formula; symmetry; case; functional; remark; result; observed
β-Y2Si2O7; -; -; r2SCAN; -; "density 4.01 g/cm³; energy above competing phases -23 meV/atom; cohesive energy 6.91 eV/atom"; density = 4.02 g/cm³ (β, theoretical (X-ray) density)
pyrochlore La2Sn2O7; -; gap: HSE06, wavelength: 589, thickness: 500; r2SCAN with independent particles and HSE06's gap, at 589 nm; -; "refractive index at 589 nm, if that lies below the direct gap 2.02; birefringence at 589 nm, if that lies below the direct gap 0.000"; -
stannite-type Cu2CdSiTe4; -; temperature: 600, carriers: electrons, doping: 19; r2SCAN; -; "polar phonon's effective energy 19 meV; longitudinal modulus, as AMSET was given it 85 GPa"; -
Ba1 Mg3 Zn2; P6/mmm; -; r2SCAN; -; magnetic moment 0.00 μB/atom; -
Fe9 Ge2 Zn1; I4/mmm; -; Meep, on r2SCAN; -; "wire-grid extinction ratio at 365 nm 26.6 dB; wire-grid transmittance at 365 nm 67 %"; -
Hf2 Hg1; I4/mmm; -; r2SCAN; -; formation energy -0.17 eV/atom; -
BaZnBiAs; I4/mmm; -; r2SCAN+rVV10; -; formation energy -0.79 eV/atom; -
calcite-type InBO3; R-3c; -; phonons at Γ and the response to a field (r2SCAN); -; "static permittivity, as AMSET was given it 9.5; polar phonon's effective energy 56 meV"; -
Ge1 Hg2 P4 Sn1; I-4; -; r2SCAN; -; magnetic moment 0.00 μB/atom; -
kesterite Cu2ZnSiS4; I-4; -; r2SCANh; -; formation energy -0.73 eV/atom; -
YAlN2; Pna21; -; HSE06; -; theoretical band gap 3.53 eV; -
Nb2 O8 Ti1 Zn1; P2; -; HSE06; -; theoretical least direct gap 4.21 eV; -
Mg4 Se1 Te3; Pmn21; -; r2SCAN; -; "shear modulus 14 GPa; Young's modulus 38 GPa"; -
KNd2CuS4; Cmcm; -; HSE06 with independent particles, at long wavelengths; -; "long-wave birefringence by independent particles on HSE06's bands 0.106; long-wave refractive index by independent particles on HSE06's bands 2.32"; -
Cu3 Ga1 Te4; I-42m; temperature: 300; r2SCAN+rVV10; "without scattering by electrons; metallic, and in good metals electrons carry most of the heat; the lattice part leaves out scattering by electrons, so may be too high"; "lattice thermal conductivity in its best direction at 300 K by the Boltzmann equation in r2SCAN 12.80 W/(m K); mean lattice thermal conductivity with one isotope of each element at 300 K by the Boltzmann equation in r2SCAN 12.90 W/(m K); lattice thermal conductivity along a at 300 K by the Boltzmann equation in r2SCAN 12.80 W/(m K); lattice thermal conductivity along b at 300 K by the Boltzmann equation in r2SCAN 12.80 W/(m K); lattice thermal conductivity along c at 300 K by the Boltzmann equation in r2SCAN 12.34 W/(m K)"; -
CdWN2; P63/mmc; -; Boltzmann equation in r2SCAN; -; "share of the lattice thermal conductivity that is tunnelling between modes at 300 K by the Boltzmann equation in r2SCAN 0.27 %; mean width of the phonons, as a share of their frequency, at 300 K by the Boltzmann equation in r2SCAN 0.57 %"; -
Cr1 O6 Te1 Tl1; P-31c; -; r2SCAN+U; -; bulk modulus 152 GPa; -
Ag2 Be1 Ge1 Se4; I-4; -; r2SCANh; -; "theoretical least direct gap 1.77 eV; theoretical band gap with spin-orbit coupling 1.72 eV; density 5.55 g/cm³; energy above competing phases 4 meV/atom"; -
CuP2Se; Pbca; -; r2SCAN; -; magnetic moment 0.00 μB/atom; -
pseudobrookite CoTi2O5; -; -; HSE06; without scattering by spins; "lattice thermal conductivity along a at 300 K by the Boltzmann equation in HSE06 8.93 W/(m K); lattice thermal conductivity along b at 300 K by the Boltzmann equation in HSE06 7.83 W/(m K); lattice thermal conductivity along c at 300 K by the Boltzmann equation in HSE06 7.68 W/(m K); mean lattice thermal conductivity with one isotope of each element at 300 K by the Boltzmann equation in HSE06 8.16 W/(m K); lattice thermal conductivity in its best direction at 300 K by the Boltzmann equation in HSE06 8.93 W/(m K)"; thermal conductivity = 3.045 W/(m K) (polycrystal, 295 K, transient plane source)
Li4CaP2; R-3m; -; r2SCAN; -; "shear modulus 41 GPa; Young's modulus 95 GPa"; -
Bi1 Nd2 O2; I4/mmm; -; PBEsol; -; "density 8.06 g/cm³; energy above competing phases -88 meV/atom; states at Fermi level 0.14 per eV per atom"; -
O4 Pd2 Pr1; I41/a; -; r2SCAN; -; bulk modulus 159 GPa; -
XA-type Fe2CoSi; -; -; r2SCAN; -; bulk modulus 218 GPa; -